First-principles data

| Crystal | Space group | System | Method | Theoretical band gap [eV] | expt. |
|---|---|---|---|---|---|
| As$_3$Ga$_4$P | Amm2, No. 38 | - | GGA-PBEsol | 0.70 | As3Ga4P (alloy, F-43m): band gap = 1.72 eV (film, photoluminescence) |
| lanthanum boride LaB$_6$ | Pm$\bar{3}$m, No. 221 | shear strain of +1.5% between the [110] and [001] directions | GGA-PBE | 0.00 | - |
| Cu3Ge | Pm-3m | - | revTPSS | 0.00 | - |
| K2S3 | Cmc21 | +3% biaxial strain in the (001) plane | HSE06@PBE | 2.32 | - |
| SnGeSe2 | Pmc21 | - | GW (G0W0 from PBE) | 0.86 | - |
| 2H-GaP | - | - | HSE06+D3(BJ) | 2.11 | GaP (P63mc): band gap = 2.19 eV (nanostructure, film, 10 K, photoluminescence excitation) |
| indium gallium aluminum antimonide InGaAlSb$_3$ | Cm, No. 8 | - | rSCAN | 0.75 | - |
| BrGdO | P4/nmm, No. 129 | -2% (001) biaxial strain | TPSS | 3.39 | - |
| rock-salt PbSe | Fm-3m | -3% uniaxial strain along [111], other dimensions held | HSE06@PBE | 0.45 | unstrained PbSe (Fm-3m): band gap = 0.27 eV (approximate) |
| body-centered tetragonal OZn | - | -0.5% (001) biaxial strain | HSE06@PBE | 2.50 | unstrained OZn (P63mc): band gap = 3.37 eV (powder, 10 K, photoluminescence) |
| Ta2CrAg2 | Fmmm | at 7.5 GPa | GGA-PBE | 0.00 | - |
| AsAu$_2$O$_8$P | C2, No. 5 | +1.5% (001) biaxial strain | GGA-PBE | 1.67 | - |
| alpha-AlF3 | R-3c | - | GGA-PBEsol | 7.68 | band gap = 11.0 eV (approximate value) |
| B$_3$N$_4$Sc | Pmm2, No. 25 | in the AlB$_3$N$_4$ lattice | r²SCAN | 0.00 | - |
| molybdenum tungsten oxide MoWO$_5$ | Amm2, No. 38 | - | GGA-PBE | 0.00 | - |
| indium aluminum nitride InAl$_3$N$_4$ | P3m1, No. 156 | - | DFT-LDA | 1.47 | - |
| titanium molybdenum niobium sulfide TiMo$_2$NbS$_8$ | P3m1, No. 156 | -3% uniaxial strain parallel to [1$\bar{1}$00] | PBE+D3(BJ) | 0.00 | - |
| AsNbPTa | Pmm2, No. 25 | -1.6% uniaxial strain parallel to [010] | r²SCAN | 0.00 | - |
| magnesium zinc oxide MgZnO$_2$ | Cm, No. 8 | +1% (100) biaxial strain | HSE06+D3(BJ)-ATM | 3.73 | Mg0.5Zn0.5O (alloy): band gap = 4.5 eV (film) |
| Hg$_3$PbSe$_2$Te$_2$ | Cm, No. 8 | - | PW91 | 0.33 | - |
| indium gallium aluminum sulfide In$_2$GaAlS$_6$ | Cm, No. 8 | +3% (010) biaxial strain | HSE06@PBE | 1.85 | - |
| C | R$\bar{3}$m, No. 166 | -3% (0001) biaxial strain, out-of-plane dimension fixed | HSE | 0.00 | unstrained C (diamond, Fd-3m): band gap = 5.5 eV |
| PbSnSeTe | R3m | - | HSE06@PBE | 0.15 | - |
| GeSb$_2$SeTe$_3$ | R3m, No. 160 | - | HSEsol | 0.30 | - |